Computed values

AlB2-type scandium diboride was studied in PBEsol, where its average DOS within approximately ±0.4 eV of the Fermi level equals 0.293 states/eV per atom, its arithmetic mean of the Voigt and Reuss shear moduli equals 203.0 GPa, its Young's modulus E in the Hill approximation equals 455.4 GPa, its elastic stiffness constant C11 equals 513.4 GPa, its elastic stiffness constant C12 equals 52.57 GPa and its elastic stiffness constant C13 equals 74.67 GPa. Experimentally, it has a Young's modulus of 480 GPa (experiment quoted from Levchenko et al.).